Calculated properties

Task: estimate the PBEsol result for ordered Mg0.5Zn0.5Se0.25Te0.75 (space group P-4m2).
Answer: bulk modulus B 45 GPa

Q: What does HSE06 give for half-Heusler TiIrAs (space group F-43m) (at 2 GPa)?
A: The unit-cell parameter a is 5.857 Å, the density is 10.41 g cm⁻³ and the avg. NN distance rNN is 2.536 Å.

Task: estimate the PBEsol result for PtGeSi (space group P4/nmm).
Answer: bulk modulus B 143 GPa

Measurements on W (Im-3m) find a product of resistivity and mean free path of 10.1 10⁻¹⁶ Ω m² (film, by Fuchs' model, Fuchs-Sondheimer fit of resistivity against thickness). Measurements on unstrained W (Im-3m) find a plasma energy of 7 eV (infrared surface-wave interferometry).
Task: estimate the r2SCAN result for α-tungsten (+1.5% uniaxial strain along [110]).
Answer: density of electronic states g(E) within roughly 0.2 eV on either side of the Fermi level 0.401 states/eV per atom, average electron speed at the Fermi level 8.476 10⁵ m/s, Drude plasma energy ħω_p averaged over directions 7.442 eV, directionally averaged resistivity–mean free path product 8.950 10⁻¹⁶ Ω m², energy difference ΔE with respect to the unstrained lattice 3.785 meV per atom and longitudinal stress in uniaxial tension (+) or compression (−) 5.246 GPa

Q: What does BEEF-vdW give for Y2PdRh (space group P4/mmm)?
A: The formation enthalpy is -0.89 eV per atom.

Task: estimate the PBEsol result for Al2CO (aluminum monoxycarbide) (space group R-3m) (at 12 GPa).
Answer: cell volume per atom 9.4 A^3/atom

Q: What does r2SCAN give for CaY2O4 (space group Cmcm)?
A: The lowest zone-center optical phonon frequency (negative if imaginary) is 33.11 1/cm, the directionally averaged lattice thermal conductivity κL at room temperature is 5.375 W m⁻¹ K⁻¹ and the Tr(κL)/3 at room temperature with zero isotopic mass variance is 5.385 W m⁻¹ K⁻¹.

Q: What does PBEsol+DMFT give for Ir2Ni (space group P-3m1) (+2% uniaxial strain along [11-20])?
A: The largest long-lived d-shell local moment in the paramagnetic state is 0.171 μ_B, the largest instantaneous d-electron local moment is 1.054 μ_B and the quasiparticle mass renormalisation is 1.287.

Q: What does LDA give for CaVO3 (space group Cmcm)?
A: The magnetization M is 0.20 Bohr magnetons per atom.

Q: What does PBEsol give for TiRuWN3 (space group P-6)?
A: The cell volume per atom is 9.7 A^3/atom.

Task: estimate the MACE-MPA-0 (machine-learned potential) result for YVOSe2 (space group C2/m) (at 5 GPa).
Answer: lowest zone-center optical phonon frequency (negative if imaginary) 72.78 1/cm

Q: What does PBEsol give for In7PAs6 (space group R3m) (-1% uniaxial strain along [11-20]) (remark: without LO-TO splitting)?
A: The highest phonon wavenumber at q = 0 (without LO–TO splitting) is 310 1/cm.

Q: What does LDA give for PbTe (space group P63/mmc) (+0.8% uniaxial strain along [11-20]) (remark: doubtful: the smearing may have much effect on the result)?
A: The lowest zone-center optical phonon frequency (negative if imaginary) is 45.05 1/cm.

Task: estimate the HSE06 result for ZrTaNbSi6 (space group P2).
Answer: computed band gap 0.00 eV

Task: estimate the LDA result for TiPd2Zn (space group I4/mmm).
Answer: density of electronic states g(E) within roughly 0.4 eV on either side of the Fermi level 0.765 states/eV per atom

Q: What does PBEsol give for RbNa2CuO2 (space group Pnnm) (remark: doubtful)?
A: The hole effective mass (harmonic mean over directions) is 4.545 m₀.